Simulation summary

zincblende BAs by evGW0 from r²SCAN => evGW0 direct band gap 4.42 eV; vs expt.: smallest direct gap 4.12 eV (zinc blende, 300 K, spectroscopic ellipsometry)
elpasolite YNaCs$_2$F$_6$ by evGW0 from r²SCAN => evGW0 direct band gap 11.94 eV